DFT results

According to HSE06@PBE, the (11-20) surface of SnSi3 [R3m] (8.1 Å film, hydrogen-capped) has a calculated band gap Eg of 1.76 eV.
According to PBEsol, InScAl₂O₆ [No. 14] has a calculated band gap Eg of 2.56 eV.
According to PBEsol, the (11-20) surface of In4NP2As [R3m] (8.1 Å film) has a nearest-neighbor distance averaged over all atoms of 2.381 Å, a film thickness (nucleus to nucleus) of 7.169 Å and a shortest interatomic distance of 2.075 Å.
According to revPBE, Li₃Ga₂ [No. 166] has a volume per atom of 16.0 Å^3/atom. Experiment gives Li3Ga2 (R-3m) a volume of 15.30 Å³/atom (diffraction).
According to AM05, Sn₂GeSi [No. 156] has a D(E) averaged from about 0.4 eV below to about 0.4 eV above EF of 0.141 states/eV per atom.
According to PBEsol, a neutral S monovacancy in SnSiS₂Se₂ [No. 5] (+3% biaxial strain in the (001) plane ({110} in the parent tetragonal cell), 30-atom supercell, referenced to the pure elements) has a ΔEf of 1.63 eV.
At the r²SCAN+rVV10 level, a neutral N monovacancy in WC-type niobium nitride [No. 187] (36-atom supercell, Nb-rich conditions) (remark: doubtful: it includes the strain energy of another functional's geometry) shows a ΔEf of 2.13 eV.
According to PET-OMAD-S (machine-learned potential), InGaTe₂ [No. 140] has a volume per atom of 28.4 Å^3/atom.
According to PET-MAD-S 1.6 (machine-learned potential), Sc3In2GaN6 [P2/m] has a formation energy per atom of -1.08 eV atom⁻¹.
According to MACE-MPA-0 (machine-learned potential), a (010) slab of HZO (HfZrO₄) [No. 7] (t_film = 5.1 Å) has a surface energy of 1.30 J/m2.
According to PBE, Al6AsP2Sb3 [P31m] has an incompressibility of 60 GPa.
At the HSE06 level, K2NiF6 [Fm-3m] shows a calculated band gap Eg of 4.19 eV.
According to r²SCAN+D4, CaMgH₄ [No. 11] (remark: doubtful: it includes the strain energy of another functional's geometry) has a formation energy per atom of -0.46 eV atom⁻¹.
At the PET-MAD-S 1.6 (machine-learned potential) level, the TiTaNb₂C₄(110) surface [No. 99] (t_film = 6.6 Å) shows a surface energy of 1.67 J/m2.
At the RPBE level, a neutral Ga monovacancy in Cu₂GaAlO₄ [No. 164] (32-atom simulation cell) shows a total magnetic moment per cell of 3 Bohr magnetons and a maximum spin magnetic moment on a single atom of 0.296 Bohr magnetons.
At the PBEsol level, a free-standing 2D crystal of nickel oxide (NiO) shows a D(E) averaged from about 0.4 eV below to about 0.4 eV above EF of 0.960 states/eV per atom, a spin polarization near the Fermi level of -50.96 % and a maximum spin magnetic moment on a single atom of 0.857 Bohr magnetons.
At the PBEsol level, a neutral Ta monovacancy in TiTaRu₂ [No. 123] (32-atom simulation cell) shows a D(E) averaged from about 0.4 eV below to about 0.4 eV above EF of 0.462 states/eV per atom.
According to PBE, the NaGdO₂(001) surface [No. 141] (t_film = 8.0 Å) has a conduction band minimum below the vacuum level of 1.53 eV.
According to PET-MAD-S 1.6 (machine-learned potential), the (010) surface of Ag2CuSn [P21/m] (9.1 Å film) has a surface energy of 0.81 J/m2.
At the PBEsol level, a Zn dopant on an Al site (site 3 of 3) in GaAl₃N₄ [No. 6] (on 1 of 12 sublattice sites) shows a lattice constant a of 5.047 Å, a b of 3.137 Å, a cell length c of 5.449 Å, an average distance from the dopant site to its 4 nearest neighbors of 2.007 Å and a change in average atomic volume of 0.874 %.
According to PBEsol, the ScTaAl₂(100) surface [No. 31] (t_film = 3.8 Å) has an electron work function of 3.88 eV.
At the PBEsol level, CrGaO3 [R3c] shows a formation energy per atom of -1.94 eV atom⁻¹.
At the TPSS level, Ca₂CrMoO₈ [No. 119] (remark: doubtful) shows a hole conductivity effective mass (directional harmonic mean) of 8.065 mₑ and an E_mix (ref. CaCrO₄ and CaMoO₄, both I41/amd) of -0.243 meV per atom.
According to PET-MAD-S 1.6 (machine-learned potential), Mg₁₀AlIn₃ [No. 8] has a volume per atom of 22.4 Å^3/atom.
At the PBE level, a neutral Al monovacancy in Na₂Al₂SiGe [No. 99] (24-atom simulation cell) shows a D(E) averaged from about 0.4 eV below to about 0.4 eV above EF of 0.241 states/eV per atom.
At the r²SCAN+rVV10 level, a (110) film of InSb (about 9 Å thick, with As for the outermost Sb) shows a conduction band minimum below the vacuum level of 4.02 eV.
At the PBE+D3(BJ) level, Al substituting for Mo in MoVS2Te2 [P-6m2] (1 in 4) shows a lattice constant a of 3.321 Å, a cell length c of 12.68 Å, an average distance from the dopant site to its 6 nearest neighbors of 2.434 Å and a change in average atomic volume of 0.639 %.
At the HSEsol level, LiMnVO₄ [No. 63] (remark: not the ground state) shows a maximum spin magnetic moment on a single atom of 4.062 Bohr magnetons.
According to SCAN, a Zn dopant on a Tl site in Tl₃SbTe₃ [No. 160] (x_Zn = 16.7%) (remark: doubtful) has a calculated maximum gap around the Fermi energy of 0.438 eV.
According to MACE-MPA-0 (machine-learned potential), a neutral Sn antisite on the Si site (site 6 of 6) in Sn₂Si₃ [No. 8] (30-atom supercell, Si-rich conditions) has a ΔEf of -0.61 eV.
At the r2SCAN level, Ge₂Sc₂Te₅ [No. 164] (remark: doubtful: it includes the strain energy of another functional's geometry) shows a formation energy per atom of -0.75 eV atom⁻¹.
At the PBE level, Li₄Zn₄AsP₃ [No. 215] shows a hole conductivity effective mass (directional harmonic mean) of 0.195 mₑ, a Voigt–Reuss–Hill shear modulus of 48.07 GPa, a Young's modulus (Voigt–Reuss–Hill average) of 114.3 GPa, a maximum phonon frequency at Γ (simulation cell) of 386.9 cm⁻¹, an E_mix (ref. LiZnP and LiZnAs, both F4̄3m) of 4.061 meV per atom and a Poisson's ratio (Voigt–Reuss–Hill average) of 0.189.